DFT results

When HgAuCsTe2 (Cmme) is calculated with PET-OMat-S (machine-learned potential), the mean atomic volume is 40 Å³ per atom. When MgCu2SnS4 (P-42m) is calculated with MACE-MPA-0 (machine-learned potential), the mean atomic volume is 21 Å³ per atom. We ran EAM (force field) on Ag3Ti (Pmmn) and found that its mean atomic volume is 17 Å³ per atom. We ran MACE-MPA-0 (machine-learned potential) on Ta2GdLaO8 (P-1) (2 + 2 superlattice) and found that its mean atomic volume is 14 Å³ per atom. In the lab, InTe (Fm-3m) shows a volume of 29.22 Å³/atom (diffraction). We ran WC on InTe (P63/mmc) and found that its mean atomic volume is 29 Å³ per atom. When Sc2Fe6N (P4/mmm) is calculated with MACE-MPA-0 (machine-learned potential), the mean atomic volume is 12 Å³ per atom. We ran r2SCAN on ordered GeAs0.5P0.5 (Amm2) (3 + 3 superlattice) and found that its mean atomic volume is 19 Å³ per atom. We ran PET-OMat-S (machine-learned potential) on ScSe2 (P4/nmm) and found that its mean atomic volume is 21 Å³ per atom. We ran PBEsol on K2Tl2SeS (P21/c) (2 + 2 superlattice) and found that its mean atomic volume is 30 Å³ per atom. When Sn2Sb2O4ICl (Amm2) is calculated with MS2, the mean atomic volume is 19 Å³ per atom. We ran rev-vdW-DF2 on PtSeS (P3m1) and found that its mean atomic volume is 19 Å³ per atom. We ran EAM (force field) on AuAgTi2 (P2/m) (4 + 4 superlattice) and found that its mean atomic volume is 18 Å³ per atom. We ran PBEsol on ordered Ta0.5Nb0.5As2 (P2/c) (2 + 2 superlattice) and found that its mean atomic volume is 18 Å³ per atom. We ran r2SCAN on Ti2Fe4SiGe (P4/nmm) (2 + 2 superlattice) and found that its mean atomic volume is 12 Å³ per atom. When HgGeSb2 (I-42d) is calculated with r2SCAN, the mean atomic volume is 32 Å³ per atom. When Zn2RbCsP2 (P-3m1) is calculated with r2SCAN, the mean atomic volume is 27 Å³ per atom. We ran r2SCAN on VCrGaC (P-3m1) and found that its mean atomic volume is 11 Å³ per atom. When PtCs2H2 (I4/mmm) is calculated with HSE06, the mean atomic volume is 27 Å³ per atom. We ran PBEsol on ZrHfTeSe (Pm) (1 + 1 superlattice) and found that its mean atomic volume is 22 Å³ per atom. When Cu4RhTi (F-43m) is calculated with WC, the mean atomic volume is 12 Å³ per atom. When PdNb5 (P4/mmm) is calculated with r2SCAN, the mean atomic volume is 18 Å³ per atom. We ran r2SCAN on Al10IrCu (Pmmm) (1 + 1 superlattice) and found that its mean atomic volume is 15 Å³ per atom. We ran PBEsol on InCdZr6 (Pm-3) (1 + 1 superlattice) and found that its mean atomic volume is 21 Å³ per atom. When AgRhZr4 (Cmmm) is calculated with r2SCAN, the mean atomic volume is 20 Å³ per atom. When BiSnSe3 (P21/m) is calculated with r2SCAN+rVV10, the mean atomic volume is 28 Å³ per atom. When KHSO3 (P-1) is calculated with HSE06, the mean atomic volume is 14 Å³ per atom. When PtAg3 (Pm-3m) is calculated with r2SCAN, the mean atomic volume is 17 Å³ per atom. Experimentally, MoBaO4 (I41/a) has a volume of 16.67 Å³/atom (298 K, diffraction). We ran PET-OMat-S (machine-learned potential) on scheelite-type MoBaO4 and found that its mean atomic volume is 17 Å³ per atom. When AlY3Mg2 (P-3m1) is calculated with r2SCAN, the mean atomic volume is 26 Å³ per atom. When In4AuAg (P4/mbm) (2 + 2 superlattice) is calculated with PET-MAD-S 1.6 (machine-learned potential), the mean atomic volume is 22 Å³ per atom. When Cu3Co (I4/mmm) is calculated with r2SCAN, the mean atomic volume is 12 Å³ per atom. When MgAgCaSr (P-1) (2 + 2 superlattice) is calculated with PET-MAD-S 1.6 (machine-learned potential) (remark: doubtful: it relaxed to a cell whose proportions differ from the given one's by over 8%), the mean atomic volume is 33 Å³ per atom.